compound, symmetry, functional, remark, highest-frequency Γ mode without LO–TO splitting [cm-1], expt.
Pb3O4, "Pbam, no. 55", r2SCAN, without LO-TO splitting, 516, "Pb3O4 (minium, P42/mbc): highest zone-centre phonon = 548 cm⁻¹ (powder, 295 K, micro-Raman)"
inverse perovskite Sr3SbN, -, r2SCAN+rVV10, without LO-TO splitting, 253, -